tetragonal Al4SnSb2Te (I-42m, no. 121)
functional: HSE06+D3
volume: 28.5 Å³/atom

tetragonal SrTi2As2O (P4/mmm, no. 123)
functional: r2SCAN meta-GGA
volume: 19.1 Å³/atom

cubic Hf2MoIr (Fm-3m, no. 225)
functional: r2SCAN meta-GGA
volume: 17.5 Å³/atom

orthorhombic CsZnAuSe2 (Cmme, no. 67)
functional: r2SCAN meta-GGA
volume: 29.3 Å³/atom

FeVSbO6 (P42nm)
functional: r²SCAN+U
volume: 10.6 Å³/atom

tetragonal CeZrPd4Si4 (P4/mmm, no. 123)
functional: r2SCAN meta-GGA
volume: 16.8 Å³/atom

olivine Mg2SiO4
functional: r²SCAN+U
volume: 10.3 Å³/atom
observed: volume 10.37 Å³/atom (diffraction)

tetragonal HfTaN (P4/nmm, no. 129)
functional: r2SCAN meta-GGA
volume: 14.0 Å³/atom